First-principles data

crystal, space group, case, functional, remark, result, experimental value
NaLiZnO2, P3m1, "-3.6% uniaxial strain along [0001], other dimensions held", MACE-MPA-0 (machine-learned potential), -, E_strained − E_unstrained 5.816 meV/atom; σ_uniaxial (tensile > 0) -4.691 GPa, -
CaAgGa3, I-4m2, -, HSE06, -, D(E) averaged from about 0.2 eV below to about 0.2 eV above E_F 0.324 states/eV per atom, -
ScOs2, Fd-3m, -, MACE-MPA-0 (machine-learned potential), -, formation energy per atom -0.32 eV/atom, -
MgAg2TiSe4, I-4, -, r²SCAN, -, bulk modulus 52 GPa, -
Ca2Ag3Ga, R-3m, -, r²SCAN, -, bulk modulus 61 GPa, -
Fe2Ir4GaAl, P4/mmm, -, HSE06, -, mean atomic volume 13.7 A^3/atom, -
Na2SrMnP2O8, P-3m1, -, r²SCAN, -, net magnetic moment μ 0.36 Bohr magnetons per atom, -
NaLi2LaBi2, P-3m1, -, PET-OMAD-S (machine-learned potential), -, mean atomic volume 25.3 A^3/atom, -
CsCl-type CoSi, -, -, LDA, -, net magnetic moment μ 0.16 Bohr magnetons per atom, -
BaSr3SeTe3, Amm2, +2% biaxial strain in the (010) plane, GLLB-SC, doubtful, average electron effective mass 0.40 m0, -
ScTaS4, P2/m, -, HSE06+D3, -, computed electronic band gap 0.74 eV, -
ZnMnGe, P4/nmm, -, GGA-PBEsol, not the ground state, mean atomic volume 14.1 A^3/atom, -
PbMoF6, P312, -, PET-OMat-S (machine-learned potential), -, min. optical phonon freq. at Γ (imag. as negative) 46.07 cm^-1, -
SrGa2, P6/mmm, +4.5% uniaxial strain along [1-100], GGA-PBEsol, -, D(E) averaged from about 0.2 eV below to about 0.2 eV above E_F 0.501 states/eV per atom; avg. Fermi velocity v_F 5.047 10⁵ m/s; σ_uniaxial (tensile > 0) 4.450 GPa, -
Cr3Al4, I4/mmm, -, SCAN+rVV10, -, D(E) averaged from about 0.2 eV below to about 0.2 eV above E_F 0.336 states/eV per atom; electron spin polarization in an energy window around E_F -23.28 %; maximum local spin moment 2.203 μB, -
ZnSiO3, Ibam, -1% uniaxial strain along [001], GGA-PBEsol, -, mean atomic volume 14.0 A^3/atom, unstrained ZnSiO3 (C2/c): volume = 11.05 Å³/atom (diffraction)
MgPt2, Fd-3m, -, EAM (force field), -, mean atomic volume 16.6 A^3/atom, -
SrTa2P2O11, Cm, -, GGA-PBEsol, -, formation energy per atom -2.79 eV/atom, -
PtCu2Al, P4/mmm, -, GGA-PBEsol, -, bulk modulus 184 GPa, -
Rb2Ag2HfS4, C222, -, revTPSS, -, hole effective mass m_h* harmonically averaged over directions 0.859 m0, -
spinel CoFe2O4, Fd-3m, at 1.5 GPa, PET-OMat-S (machine-learned potential), -, mean atomic volume 11.1 A^3/atom, -
ordered Hf0.5Zr0.5S3, Pm, -, r2SCAN+D3(BJ), -, reflectance (589 nm) 27.68 %; refractive index at 589 nm 3.204; extinction coefficient k at 589 nm 0.216; refractive index at 193 nm 2.109; extinction coefficient k at 193 nm 2.013, -
RuCoPtPd, Pmmm, -, PET-OMat-S (machine-learned potential), without LO-TO splitting, highest Γ-point phonon frequency 217 cm^-1, -
Sr3Ga3Ge2TaO14, P321, -, r²SCAN, -, mean atomic volume 13.6 A^3/atom, -